Computed values

With DFT (r2SCAN), we obtain for NaNbWB₆ [R3m] a volume of 9.0 Å^3/atom.

Calculations on NaSi₂P₃ [Cmc2₁] with r2SCAN+rVV10 yield a volume of 20.7 Å^3/atom.

With DFT (r2SCAN), we obtain for SrBePH [P3m1] a volume of 15.3 Å^3/atom.

With DFT (r2SCAN), we obtain for Al₃BC [P6₃/mmc] a volume of 12.3 Å^3/atom.

Calculations on Zn₂P₂O₇ [C2/c] with r2SCAN+rVV10 yield a volume of 10.8 Å^3/atom. Experimentally, Zn2P2O7 (C2/c) has a volume of 10.96 Å³/atom (diffraction).

With r2SCAN+rVV10, we obtain for Cs₂HfSe₂S [C222₁] a volume of 35.1 Å^3/atom.

With DFT (PBEsol), we obtain for DyRhBi [P-62m] a volume of 21.5 Å^3/atom.

Calculations on K2(NH3)H2 [Cm] with optB86b-vdW yield a volume of 15.3 Å^3/atom.

Calculations on KSbTeO₆ [P312] with DFT (r2SCAN) yield a volume of 15.9 Å^3/atom.

Calculations on PtAu [R-3m] with DFT (r2SCAN) yield a volume of 16.3 Å^3/atom.

Calculations on Sr₃NbSb₃O [Pnma] with r2SCAN+rVV10 yield a volume of 32.2 Å^3/atom.

Calculations on LiVN₂ [R-3m] with DFT (r2SCAN) yield a volume of 8.7 Å^3/atom.